Computed values

Within r2SCAN, Ge2CdS2Te (P3m1) is found to have a single-crystal elastic constant C44 of -10.34 GPa.
Within PBEsol, Ge1 Ta1 V1 (Fmmm) is found to have an average DOS within approximately ±0.2 eV of the Fermi level of 0.927 states/eV per atom, a Hill shear modulus of 84.16 GPa, an E_Hill of 220.2 GPa, a Drude ħω_p (rms average over x, y and z) of 3.476 eV, a direction-averaged ρλ of 12.33 10⁻¹⁶ Ω m² and a Poisson's ratio νH in the Hill approximation of 0.308.
Within LDA+U, Ruddlesden-Popper Sr₂TiO₄ is found to have a mean high-frequency relative permittivity of 4.832, a directionally averaged long-wavelength refractive index of 2.198 and a Δn (ne − no) of -0.039. When it is measured, the electronic permittivity is 4.5 (powder, infrared reflectivity fit).
Al2 C1 S1 (I4̄2d) was studied in rMS-RPBEl (remark: doubtful), where its reciprocal of the direction-averaged inverse hole effective mass equals 0.510 m₀.
Within HSE06, Cu1 Ga3 La1 (Fmm2) is found to have a theoretical band gap of 0.00 eV. In experiments on Cu1 Ga3 La1 (I4mm), the band gap is 0 eV (a metal, no gap).
Within HSE12, O3 Ti1 Zn1 (Cmc2₁) is found to have a theoretical direct gap Eg,dir of 4.663 eV. As measured, O3 Ti1 Zn1 (R-3) has a band gap of 3.06 eV.
Within PBEsol, Hf1 O3 Zn1 (R3c) is found to have a reciprocal of the direction-averaged inverse hole effective mass of 2.508 m₀, a Hill shear modulus of 76.69 GPa, an E_Hill of 201.5 GPa, a single-crystal elastic constant C11 of 303.2 GPa and a single-crystal elastic constant C12 of 147.4 GPa.
Within PBEsol, YScIn2N4 (C2/m) (-2.4% biaxial strain in the (001) plane) is found to have an E_strain of 16.35 meV atom⁻¹ and a mean biaxial stress (tension positive) of -9.124 GPa.